According to Tersoff (force field), Si7Ge9 [P3m1] (+2.4% uniaxial strain along [0001]) (remark: without LO-TO splitting) has a top zone-centre optical mode of 496 cm-1.

According to DFT (PBEsol), BeCd<sub>3</sub>SeTe<sub>3</sub> [P3m1, #156] (remark: without LO-TO splitting) has a top zone-centre optical mode of 454 cm-1.

According to PET-MAD-S 1.6+D3(BJ) (machine-learned potential), CsRbLi4AsP [Pmm2] (remark: without LO-TO splitting) has a top zone-centre optical mode of 479 cm-1.

According to PET-OMAD-S (machine-learned potential), CdZn<sub>3</sub>Pb<sub>2</sub>O<sub>8</sub> [R-3m, #166] (remark: without LO-TO splitting) has a top zone-centre optical mode of 569 cm-1.

At the DFT (r2SCAN) level, MgZn<sub>3</sub>S<sub>2</sub>Te<sub>2</sub> [C2, #5] (ε_[100] = -1.6%, uniaxial) (remark: without LO-TO splitting) shows a top zone-centre optical mode of 350 cm-1.

According to MACE-MPA-0 (machine-learned potential), SrMgAgZn [R3m, #160] (remark: without LO-TO splitting) has a top zone-centre optical mode of 227 cm-1.

At the DFT (r2SCAN) level, CoPdSn<sub>4</sub> [P4/mmm, #123] (remark: without LO-TO splitting) shows a top zone-centre optical mode of 187 cm-1.

According to PET-OMat-S+D3(BJ) (machine-learned potential), CrP<sub>2</sub> [P-6m2, #187] (remark: without LO-TO splitting) has a top zone-centre optical mode of 549 cm-1.

At the hybrid DFT (HSE06) level, AuInSb<sub>2</sub> [Pmm2, #25] (remark: doubtful: it relaxed to a cell whose proportions differ from the given one's by over 8%; without LO-TO splitting) shows a top zone-centre optical mode of 102 cm-1.

Experimentally, Ge3Si7 (alloy, Fd-3m) has a highest zone-centre phonon of 499 cm⁻¹ (film, Raman). At the hybrid DFT (HSE06) level, Ge<sub>3</sub>Si<sub>7</sub> [Imm2, #44] (ε_[010] = +0.5%, uniaxial) (remark: without LO-TO splitting) shows a top zone-centre optical mode of 510 cm-1.

Experimentally, unstrained MoS2 (P63/mmc) has a highest zone-centre phonon of 470 cm⁻¹ (300 K, infrared reflectivity). At the PET-OMat-S+D3(BJ) (machine-learned potential) level, rhombohedral MoS<sub>2</sub> (shear strain of +1.2% between the [1-100] and [0001] directions) (remark: without LO-TO splitting) shows a top zone-centre optical mode of 452 cm-1.

When ZnSiP2 (I-42d) is measured, the highest zone-centre phonon is 494 cm⁻¹ (optical phonon spectroscopy). According to DFT (PBEsol), chalcopyrite ZnSiP2 [I-42d] (remark: without LO-TO splitting) has a top zone-centre optical mode of 483 cm-1.

At the DFT (PBEsol) level, Zn<sub>2</sub>AlBiO<sub>6</sub> [R3, #146] (under biaxial strain of -3% in the (11-20) plane) (remark: without LO-TO splitting) shows a top zone-centre optical mode of 646 cm-1.

According to HSE03, Ni<sub>5</sub>SiAs [P4/mmm, #123] (remark: without LO-TO splitting) has a top zone-centre optical mode of 323 cm-1.

At the DFT (PBEsol) level, BaAg<sub>2</sub>Al [R-3m, #166] (remark: without LO-TO splitting) shows a top zone-centre optical mode of 258 cm-1.

At the DFT (r2SCAN) level, anti-CdI2-type Ti<sub>2</sub>O [P-3m1, #164] (ε_[1-100] = -2%, uniaxial) (remark: without LO-TO splitting) shows a top zone-centre optical mode of 505 cm-1.